1. MgZnAl₄O₈ (No. 216): HSE06@PBE computed electronic band gap 6.38 eV
2. Sr2AlNbO6 (P4/mmm), +1.5% uniaxial strain along [100], other dimensions held: mBJ computed electronic band gap 1.28 eV
3. GaAlAsSb (No. 156): GW (G0W0@PBE) computed electronic band gap 0.73 eV
4. Al₄PAs₂Sb (No. 38): HSE06 computed electronic band gap 1.43 eV
5. Re2Ag (Fmmm): PBEsol computed electronic band gap 0.00 eV
6. spinel CoNi2S4 (Fd-3m), -1.2% biaxial strain in the (001) plane: r2SCAN computed electronic band gap 0.00 eV [observed: unstrained CoNi2S4 (spinel, Fd-3m): band gap 0 eV (metallic, no gap)]
7. Sn₃Ge₅ (No. 6): HSE06 computed electronic band gap 0.00 eV
8. Au₅Ag₆In₃ (No. 156): PBE+D3(BJ) computed electronic band gap 0.00 eV
9. B20 cobalt monogermanide: WC computed electronic band gap 0.00 eV [observed: band gap 0 eV (metallic, no gap)]
10. Pb₂SnSe₂Te (No. 71): r2SCAN+rVV10 (remark: doubtful: the gap is so narrow that the bands may be crossed or inverted) computed electronic band gap 0.03 eV
11. LaSb₂FeO₆ (No. 146): LDA (VWN) computed electronic band gap 1.01 eV
12. As₂FeGaO₆ (No. 146): PBE+U computed electronic band gap 1.68 eV